PtCoFe2 (space group #119) by DFT (r2SCAN) -> volume per atom 12.7 Å^3/atom
TiZrHf2AsS7 (space group #1), far pair by rev-vdW-DF2 -> theoretical electronic gap between occupied and empty levels 0.000 eV
Sc10As3Se3 (space group #157), neutral Sc vacancy (15-fold site), 48-atom cell by hybrid DFT (HSE06) -> D(E) averaged from about 0.4 eV below to about 0.4 eV above E_F 0.543 states/eV per atom
In3Ga4P6As (space group Cm) by evGW@r2SCAN -> theoretical max. energy gap near E_F 1.822 eV, theoretical electronic gap between occupied and empty levels 1.822 eV
Fe4As4TeSe3 (space group P1) by PET-OMat-S (machine-learned potential) -> volume per atom 16.6 Å^3/atom
Bi2InSbTe6, (010) film, about 10 Å thick (on the ordered crystal's own axes), with V for the outermost Sb by MGGAC -> largest atomic spin magnetic moment 2.585 Bohr magnetons
Mg3Hf2 (space group R-3m) by hybrid DFT (HSE06) (remark: doubtful: it includes the strain energy of another functional's geometry) -> formation energy from the elements 0.03 eV/atom
Cu2BaSe2(001) surface (space group #62), 5.3 Å film by hybrid DFT (HSE06) -> theoretical band gap E_g 1.40 eV [measured: Cu2BaSe2 (Pnma): optical gap = 1.8 eV (roughly, at room temperature, by optical transmission and diffuse reflectance, on a polycrystal)]
OsCs2Cl5Br(100) surface (space group #107), 10.9 Å film by DFT-PBEsol -> work function φ 5.19 eV
TaNbWAl9 (space group Fmm2), neutral Ta-on-Al antisite (next to 8 Al, 1 Nb, 1 Ta and 2 W), 36-atom cell by DFT (r2SCAN) -> D(E) averaged from about 0.4 eV below to about 0.4 eV above E_F 0.259 states/eV per atom
ZnPtBa (space group #194), La atom occupying a Ba lattice site, 1 in 8 by DFT (r2SCAN) -> substitution energy -0.31 eV
PdZrSi (space group #62), Nb atom occupying a Zr lattice site, 1 in 8 by TPSS (remark: doubtful: it includes the strain energy of another functional's geometry) -> substitution energy 1.01 eV
GaIr3Y2 (space group #194), neutral Y vacancy, 36-atom cell by DFT-PBEsol -> D(E) averaged from about 0.4 eV below to about 0.4 eV above E_F 0.737 states/eV per atom
Al2NiTi (space group #123), neutral Al vacancy, 32-atom cell, from the pure elements by hybrid DFT (HSE06) (remark: doubtful: it includes the strain energy of another functional's geometry) -> formation energy 3.28 eV
CrB-type YGe (space group Cmcm), (110) surface, 15.8 Å film by rev-vdW-DF2 (remark: doubtful: it includes the strain energy of another functional's geometry) -> specific surface energy 1.71 J/m²
Zn5CdS2Se4 (space group #1), Fe atom occupying a Zn lattice site (site 5 of 5), 1 in 10 by PET-OMat-S (machine-learned potential) -> substitution energy 1.43 eV
La6As2P3S (space group #12) by r2SCAN+D4 -> D(E) averaged from about 0.4 eV below to about 0.4 eV above E_F 0.218 states/eV per atom
ZrHf2N(100) surface (space group #65), 9.6 Å film by r2SCAN+SOC -> D(E) averaged from about 0.2 eV below to about 0.2 eV above E_F 0.659 states/eV per atom
NbTa7(100) surface (space group #139), 11.6 Å film by DFT (LDA) -> work function φ 4.50 eV
TaN (space group P-62m) by rev-vdW-DF2 -> D(E) averaged from about 0.4 eV below to about 0.4 eV above E_F 0.110 states/eV per atom
CdMgRb2F6 (space group #225), Zn atom occupying a Cd lattice site, 1 in 4 by DFT (r2SCAN) -> substitution energy -0.26 eV
Ge9C (space group #8), neutral H interstitial defect, 30-atom cell by hybrid DFT (HSE06) -> D(E) averaged from about 0.4 eV below to about 0.4 eV above E_F 0.098 states/eV per atom
NiHfP(010) surface (space group #62), 5.5 Å film by TM -> work function φ 4.15 eV
Hg2CdMgTe4(11-20) surface (space group #160), 6.9 Å film by DFT-PBEsol -> valence band maximum below the vacuum level 5.13 eV
SnNi2Pu2 (space group #127) by DFT (r2SCAN) (remark: not the ground state) -> D(E) averaged from about 0.2 eV below to about 0.2 eV above E_F 1.074 states/eV per atom, near-E_F spin polarization 60.24 %, largest atomic spin magnetic moment 4.737 Bohr magnetons
La5Mg6Sr (space group #71) by r2SCAN+SOC -> theoretical band gap E_g 0.00 eV
V2Nb3C2N3 (space group #156), Zr atom occupying a Nb lattice site (site 1 of 3), 1 in 12 by r2SCAN+SOC -> D(E) averaged from about 0.4 eV below to about 0.4 eV above E_F 0.523 states/eV per atom
Sn4Ge6S2Te7Se (space group #6) by MVS -> strong-absorption onset (α = 10 μm⁻¹) 0.931 eV, reflectivity at 589 nm 61.87 %, refractive index at 589 nm 4.798, k at 589 nm 4.088, refractive index at 193 nm 1.310, k at 193 nm 2.101
CsCl-type AuSc, Hf atom occupying a Sc lattice site, 1 in 16 by hybrid DFT (HSE06) -> substitution energy 0.87 eV
Y8P4Se3 (space group #12), neutral P vacancy (site 2 of 3), 30-atom cell by DFT-PBEsol -> D(E) averaged from about 0.4 eV below to about 0.4 eV above E_F 0.426 states/eV per atom
Co2IrSc4(10-11) surface (space group #166), 11.2 Å film by hybrid DFT (HSE06) (remark: doubtful: it includes the strain energy of another functional's geometry) -> specific surface energy 1.65 J/m²
Al4Ni3Pt(100) surface (space group #139), 10.3 Å film by hybrid DFT (HSE06) -> theoretical band gap E_g 0.00 eV